Computed values

AlMgIrTi (space group F-43m, cubic) by r2SCAN => cell volume per atom 15.0 Å^3/atom
ThK2Br6 (space group P-31m, trigonal) by rVV10 => elastic tensor component C44 2.60 GPa, maximum zone-centre phonon frequency ω_max of the modelled cell 169.6 cm^-1, Poisson's ratio (Voigt–Reuss–Hill average) 0.340
Sc2B (space group R-3m), on the lattice of Y2B by PBEsol (remark: without LO-TO splitting) => ω_max(Γ) 468 cm^-1
SnCdSe2 (space group C2/m, monoclinic) by HISS => calculated band gap 0.00 eV
AlB2-type chromium diboride, +1.5% equibiaxial strain in (11-20) by vdW-DF2 => mean density of states in a window of roughly ±0.2 eV centred on E_F 0.633 states/eV per atom, average electron speed at the Fermi level 2.964 10⁵ m/s, DOS spin polarization near E_F 53.53 %, largest atomic spin magnetic moment 1.782 μB [measured: CrB2 (P6/mmm): ordered moment = 0.5 μB (for Cr, in a cycloidal order, by neutron scattering, on a very thin sample)]
PtBa3O4 (space group I4/mmm, tetragonal) by BEEF-vdW => minimum optical phonon frequency ω_min at the Γ point (imaginary modes negative) 23.48 cm^-1
SbNO (space group Cc) by rev-vdW-DF2 => cell volume per atom 19.7 Å^3/atom
Co8Sn (space group I4/mmm) by PBEsol+SOC => net magnetization 1.29 μB/atom
InSb2O4Br (space group P4/mmm) by MACE-MPA-0 (machine-learned potential) => ΔH_f -1.48 eV/atom
InLaO (space group P4/nmm, tetragonal) by PBEsol => cell volume per atom 23.0 Å^3/atom
beryllium sulfide (space group P42/mnm, tetragonal), +3% equibiaxial strain in (001) by PET-MAD-S 1.6 (machine-learned potential) => cell volume per atom 15.7 Å^3/atom
Al3Cu2Rh (space group P4/mmm, tetragonal) by r2SCAN => ΔH_f -0.53 eV/atom
Pb4Se3Te (space group Pmmm, orthorhombic) by optB88-vdW => calculated E_g^dir 0.206 eV
Tl2At3 (space group I41/amd) by PET-MAD-S 1.6 (machine-learned potential) => minimum optical phonon frequency ω_min at the Γ point (imaginary modes negative) 15.99 cm^-1
Ni4ZrHfB4 (space group Cmmm, orthorhombic), shear strain of +3.6% between the [001] and [010] directions by optB88-vdW => mean density of states in a window of roughly ±0.2 eV centred on E_F 0.549 states/eV per atom
Mg2CaSe3 (space group P-3m1, trigonal) by PBEsol => cell volume per atom 21.8 Å^3/atom
Al6Cu3ScHf2 (space group C2/m, monoclinic) by r2SCAN+SOC => mean density of states in a window of roughly ±0.4 eV centred on E_F 0.374 states/eV per atom, mixing energy relative to HfCuAl2 and ScCuAl2 in the P4/mmm structure -3.042 meV/atom
YScInN3 (space group Imm2) by r2SCAN => cell volume per atom 13.0 Å^3/atom
CoCaOS (space group Cmc21, orthorhombic), shear strain of +1.5% between the [010] and [100] directions by HSE06 => calculated band gap 3.24 eV
AlGaIn2As4 (space group I-4, tetragonal), cell parameters taken from In2GaAlP4 by r2SCAN => calculated E_g^dir 1.584 eV
In6N3S2O (space group C2/m, monoclinic) by LDA => mean density of states in a window of roughly ±0.4 eV centred on E_F 0.251 states/eV per atom
Ga2Ag2SeSTe2 (space group C2, monoclinic) by HSE06 => shortest center-to-vertex distance in the Se coordination polyhedron 2.443 Å, d_max from Se to its first coordination shell 2.760 Å
SnIr3Ti3Li3Si2 (space group Imm2, orthorhombic), +1.5% equibiaxial strain in (100) by HSE06 => lattice parameter along the a axis 4.222 Å, b-axis lattice constant 12.99 Å, lattice parameter c 6.157 Å, mass per unit volume 9.007 g/cc, average nearest-neighbour interatomic distance 2.558 Å, shortest center-to-vertex distance in the Si coordination polyhedron 2.579 Å
Cu2Sb-type MnAlGe (space group P4/nmm), -1% biaxial strain in the (110) plane by r2SCAN => strain along the (110) plane normal 0.441 %